Computed values

niobium tungsten molybdenum selenide (NbWMo$_{2}$Se$_{8}$) (space group Imm2), neutral point defect W$_{\mathrm{Se}}$ (site 2 of 4), 24-atom host supercell by rVV10 -> density of states within about 0.4 eV of the Fermi level 0.467 states/eV per atom
barium magnesium copper antimonide (Ba$_{3}$Mg$_{2}$Cu$_{2}$Sb$_{4}$) (space group P$\bar{3}$m1), neutral point defect Vac$_{\mathrm{Cu}}$, 44-atom supercell, referenced to the pure elements by r2SCAN+D3(BJ) -> defect formation energy 0.27 eV
zircon-type VLuO$_{4}$ by DD-RSH-CAM -> theoretical widest gap near the Fermi level 6.073 eV, theoretical gap between filled and empty levels 6.073 eV [observed: band gap = 3.76 eV (optical absorption)]
calcium molybdenum oxide (CaMoO$_{4}$) (space group I4$_{1}$/amd), (110) slab, t$_{film}$ = 7.8 Å by DFT (PBEsol) -> surface energy 0.50 J/m²
ErTl (space group Pm-3m), (110) surface, 10.6 Å film by DFT (PBEsol) (remark: doubtful) -> density of states within about 0.2 eV of the Fermi level 4.262 states/eV per atom
aluminum sulfide (Al$_{2}$S$_{3}$) (space group I4$_{1}$md), neutral point defect Vac$_{\mathrm{Al}}$, 40-atom host supercell by r2SCAN+D3(BJ)-ATM -> net spin moment of the cell 1 μB, largest spin moment on one atom 0.332 μB
LiH$_{2}$N, neutral point defect Vac$_{\mathrm{H}}$ in a sheet, 48-atom host supercell by HSE06 hybrid DFT -> theoretical gap between filled and empty levels 2.574 eV, net spin moment of the cell 1 μB
Au-Cu-Sn compound Au$_{2}$Cu$_{2}$Sn (space group I4mm), point defect Cd$_{\mathrm{Au}}$ (10-fold site), 1 of 10 replaced by DFT (PBEsol) -> density of states within about 0.4 eV of the Fermi level 0.294 states/eV per atom
Sn$_{3}$HfS$_{7}$Se (space group R3m) by HISS+SOC -> theoretical widest gap near the Fermi level 1.735 eV, theoretical gap between filled and empty levels 1.735 eV
SnAl$_{2}$I$_{4}$Br$_{2}$ (space group P1) by PBEsol+D3(BJ) (remark: doubtful: it includes the strain energy of another functional's geometry) -> energy of mixing from Al2SnI6 and Al2SnBr6 in the R3 structure 7.452 meV/atom
Sr2CdAs2 (space group Cmc21), neutral Cd vacancy, 30-atom cell by r2SCAN meta-GGA -> mean outward shift of the defect site's first shell of neighbours 0.067 Å, largest shift of a host atom 0.297 Å
TiZr$_{3}$SeTe$_{7}$ (space group P3m1), point defect I$_{\mathrm{Te}}$ (site 6 of 7), 1 of 21 replaced by DFT (PBEsol) -> density of states within about 0.4 eV of the Fermi level 0.482 states/eV per atom
TaNb2MoAs4 (space group P1) by DFT (PBEsol) -> longitudinal speed of sound in a polycrystal 5.844 km/s, transverse speed of sound in a polycrystal 3.287 km/s, elastic Debye temperature 425.4 K
Nb-Co compound Nb$_{2}$Co (space group I4/mcm), (101) slab, t$_{film}$ = 5.7 Å by HSE06 hybrid DFT (remark: doubtful: it includes the strain energy of another functional's geometry) -> surface energy 2.80 J/m²
Ti$_{2}$Mg$_{4}$SiGeN$_{8}$ (space group Pm) by PET-OMat-S+D3(BJ) (machine-learned potential) -> volume 11.7 Å³ per atom
Ta3In2Se6 (space group R32), (10-11) surface, 10.1 Å film by DFT (PBEsol) -> theoretical band gap 0.00 eV
lithium chloride (LiCl) (space group P6$_{3}$/mmc), (10$\bar{1}$0) slab, t$_{film}$ = 12.3 Å by HSE12s -> theoretical smallest direct gap 7.062 eV [observed: bulk LiCl (NaCl structure, Fm-3m): band gap = 9.4 eV]
Sc-Rh-Cu compound Sc$_{4}$Rh$_{3}$Cu (space group P4/mmm), (110) slab, t$_{film}$ = 11.2 Å by HSE06 hybrid DFT -> density of states within about 0.2 eV of the Fermi level 0.582 states/eV per atom
Hf-Ti-Ta-Pd compound HfTiTaPd (space group P4mm), (110) slab, t$_{film}$ = 6.8 Å by HISS -> work function 4.18 eV
AlB2P3 (space group Pmm2), Ga substituting for Al, 1 in 8 by GW (G₀W₀@HSE06) -> theoretical widest gap near the Fermi level 1.354 eV, theoretical gap between filled and empty levels 1.354 eV
In$_{5}$Te$_{2}$SeS$_{2}$ (space group C2/m), neutral point defect Se$_{\mathrm{Te}}$, 30-atom host supercell by r2SCAN meta-GGA -> mean outward shift of the defect site's first shell of neighbours -0.110 Å, largest shift of a host atom 0.123 Å
Ti-Nb-Co-Al compound TiNbCo$_{2}$Al$_{10}$ (space group I4/mmm) by r2SCAN-L (remark: doubtful: it includes the strain energy of another functional's geometry) -> energy of formation -0.43 eV per atom
vanadium tantalum niobium carbide (VTa$_{2}$NbC$_{4}$) (space group R3m), (11$\bar{2}$0) slab, t$_{film}$ = 4.6 Å by DFT (PBEsol) -> surface energy 3.61 J/m²
mercury zinc tin antimonide (HgZnSn$_{2}$Sb$_{4}$) (space group I$\bar{4}$) by DFT (PBEsol) -> theoretical gap between filled and empty levels 0.000 eV